First-principles data

Na2Sc2TcO6 (space group #12) / r2SCAN meta-GGA / calculated band gap: 2.16 eV
Sr3Te4O11 (space group #2) / HSE06 hybrid DFT / calculated band gap: 4.38 eV
Sm2Ti2O5S2 (space group #139) / HSE06 hybrid DFT (remark: 4f levels left out) / calculated band gap: 1.97 eV; vs experiment: band gap = 2.13 eV
BaLaAgTeS2 (space group Cmcm) / HSE06 hybrid DFT / calculated band gap: 1.89 eV
LaAuSb (space group #194) / r2SCAN+rVV10 / calculated band gap: 0.00 eV
Rb3K2AuSb2 (space group #166) / HSE06 hybrid DFT / calculated band gap: 1.57 eV
CdBe4Te5 (space group #119) / HSE06 hybrid DFT / calculated band gap: 2.47 eV
Fr2TcF7 (space group #15) / HSE06 hybrid DFT / calculated band gap: 3.87 eV
CaPd3Sn2 (space group #191) / HSE06 hybrid DFT / calculated band gap: 0.00 eV
DyErCl6 (space group #5) / HSE06 hybrid DFT (remark: 4f levels left out) / calculated band gap: 6.00 eV
BaPuO2 (space group #166) / r2SCAN+U / calculated band gap: 0.00 eV
CrMn2Pt9 (space group #123) / r2SCAN meta-GGA / calculated band gap: 0.00 eV
La2AgSn (space group Fm-3m) / r2SCAN meta-GGA / calculated band gap: 0.00 eV
Cs2Na12S7 (space group #147) / HSE06 hybrid DFT / calculated band gap: 2.84 eV
Sr2Pt6GaB (space group R-3m) / r2SCAN meta-GGA / calculated band gap: 0.00 eV
Rb4KTl3I8 (space group #166) / r2SCAN+rVV10 / calculated band gap: 3.62 eV
antifluorite K2PtCl6 (space group #225) / GW (G₀W₀@r2SCAN) / calculated band gap: 4.18 eV
CoRh3Pt2 (space group #12) / HSE06 hybrid DFT / calculated band gap: 0.00 eV
Cr3BO6 (space group #62) / HSE06 hybrid DFT / calculated band gap: 4.23 eV
MgCdTeSe (space group #24) / HSE06 hybrid DFT / calculated band gap: 2.18 eV
NiPt (space group Cmm2) / HSE06 hybrid DFT / calculated band gap: 0.00 eV; vs experiment: Pt0.5Ni0.5 (alloy, disordered fcc, Fm-3m): band gap = 0 eV (a metal, no gap)
Y2NiPtGa4 (space group #38) / r2SCAN meta-GGA / calculated band gap: 0.00 eV
C10H16ClN (space group #4) / r2SCAN+rVV10 / calculated band gap: 4.66 eV
Sr3Ni2O6 (space group #139) / HSE06 hybrid DFT / calculated band gap: 0.00 eV
Cs2AgF8 (space group #12) / HSE06 hybrid DFT / calculated band gap: 1.62 eV
Pb2TeS (space group #166) / HSE06 hybrid DFT / calculated band gap: 0.96 eV
NaLiFeCl5 (space group C2/c) / HSE06 hybrid DFT / calculated band gap: 2.84 eV
C15H10AgN5O4 (space group P21) / r2SCAN+rVV10 / calculated band gap: 2.60 eV
MnRuIr2 (space group #139) / r2SCAN meta-GGA / calculated band gap: 0.00 eV
FrRb3Au4 (space group R-3m) / r2SCAN meta-GGA / calculated band gap: 0.74 eV
Kurrol's salt KPO3 / HSE06 hybrid DFT / calculated band gap: 7.02 eV
CdSnAsP (space group #9) / GW (G₀W₀@r2SCAN) / calculated band gap: 0.64 eV